{"formula": "CdZnTe2", "sg": "P3m1", "case": "+2% (0001) biaxial strain, out-of-plane dimension fixed", "xc": "DFT-r2SCAN", "computed minimum direct band gap [eV]": 1.133}
{"formula": "diamond cubic Sn", "case": "(001) biaxial strain, ε = +1%", "lab value": "unstrained Sn (Fd-3m): volume = 34.19 Å³/atom (diffraction)", "xc": "MACE-MPA-0 (machine-learned potential)", "V/N [Å³ per atom]": 36.1}
{"formula": "LuTaO4", "sg": "P-4m2", "case": "at 9 GPa", "xc": "DFT-PBE", "ΔV/V [%]": -4.528}
{"formula": "Co6Pd", "sg": "P-3m1", "case": "(0001) biaxial strain, ε = +1.5%", "xc": "MEAM (force field)", "V/N [Å³ per atom]": 11.9}